Computed values

- Zr2InC MAX phase [P63/mmc]: r2SCAN modulus of rigidity 89 GPa, E 217 GPa
- Gd₈Lu₇YO₂₄ [#2]: r2SCAN bulk modulus 158 GPa
- TaCoNi2 [Amm2], neutral Ni vacancy, Ni-rich: r2SCAN defect formation enthalpy ΔH_f 1.82 eV
- LaZn3As3 [Pnma]: r2SCAN+rVV10 crystal density 6.31 g/cc, decomposition energy (negative if stable) -48 meV/atom, cohesive energy per atom 3.35 eV atom⁻¹
- TiFe15P64 [C2]: r2SCAN bulk modulus 142 GPa
- Mn2Ir [Cmcm]: r2SCAN resistivity scaling figure of merit ρ_0 × λ 16.0 10⁻¹⁶ Ω m², resistivity × electron MFP, best axis 8.9 10⁻¹⁶ Ω m², resistivity × electron MFP, worst axis 65.1 10⁻¹⁶ Ω m², charge-current spin polarization P_j (majority spin positive) 0.00 %
- TbRe2SiC [Cmcm]: r2SCAN formation energy per atom -0.56 eV atom⁻¹
- ZrSiTe [#129]: r2SCAN V/N 23.3 Å3/atom [experimental value: volume = 21.58 Å³/atom (diffraction)]
- Pt5ZnAs [P4/mmm]: r2SCAN crystal density 16.89 g/cc, decomposition energy (negative if stable) -3 meV/atom, cohesive energy per atom 5.03 eV atom⁻¹, DOS at the Fermi level 0.46 per eV per atom
- Ba₂NbO₄ [#139]: r2SCAN crystal density 6.36 g/cc, decomposition energy (negative if stable) 5 meV/atom, cohesive energy per atom 6.13 eV atom⁻¹, DOS at the Fermi level 0.27 per eV per atom
- In2TeS2 [Cmc21]: r2SCAN+rVV10 computed band-gap energy 1.29 eV
- HgCd₄S₅ [#82]: HSE06 V/N 25.6 Å3/atom
- CoNb₈Mo₃O₃₂ [#1]: r2SCAN computed band-gap energy 0.75 eV
- ScTa₅C₅ [#12]: r2SCAN crystal density 12.64 g/cc, decomposition energy (negative if stable) 28 meV/atom, cohesive energy per atom 8.19 eV atom⁻¹, DOS at the Fermi level 0.27 per eV per atom
- SrTh2As3 [Immm]: r2SCAN+rVV10 bulk modulus 83 GPa
- B2 AuZn [Pm-3m]: r2SCAN with the RPA's correction average E_f of a set of vacancies after RPA correction 0.57 eV
- YMnGa [#62]: r2SCAN V/N 20.5 Å3/atom
- Na₂Zn₂W₂O₉ [#165]: HSE06 magnetization M 0.00 μB per atom
- Sc₃VO [#123]: r2SCAN bulk modulus 97 GPa
- PbBi₁₆Mg₇O₄₈ [#69]: r2SCANh magnetization M 0.00 μB per atom
- La₃Al₂Sn₂ [#71]: PBEsol crystal density 5.97 g/cc, decomposition energy (negative if stable) 35 meV/atom, DOS at the Fermi level 0.66 per eV per atom
- SbS2 [C2/m], neutral Sb vacancy: r2SCAN+rVV10 change in total supercell magnetisation on introducing a vacancy 0.00 μB
- Pr₂NiGa₁₂(111) slab [#125], no spin: r2SCAN γ_surf 0.98 J m⁻²
- wurtzite ZnO [P63mc]: r2SCAN+rVV10 crystal density 5.77 g/cc, cohesive energy per atom 3.93 eV atom⁻¹ [experimental value: density = 5.6 g/cm³ (pigment), cohesive energy = 3.78 eV per atom (heats of formation)]
- LaAuSb₂ [#129]: r2SCAN magnetization M 0.00 μB per atom
- Bi2ZrO5 [Pnma], (210) surface: r2SCAN γ_surf 0.70 J m⁻²
- Hf7Au10 [Cmce]: r2SCAN magnetization M 0.00 μB per atom
- Ba3MgNb2O9 [P-3m1]: r2SCAN V/N 13.7 Å3/atom [experimental value: volume = 13.64 Å³/atom (diffraction)]
- Ge₁₃Sb₁₃OTe₃₂ [#1], no spin: r2SCAN+rVV10 formation energy per atom -0.06 eV atom⁻¹
- MgZn2-type BaMg₂, neutral missing Mg atom (VMg): r2SCAN+rVV10 change in total supercell magnetisation on introducing a vacancy 0.00 μB
- Ag₁₆Mg₈Ge₇O₂₈(CO₄) [#82], (121) face: r2SCAN γ_surf 0.99 J m⁻²
- Ta4GaC2 [Cmcm]: r2SCAN bulk modulus 250 GPa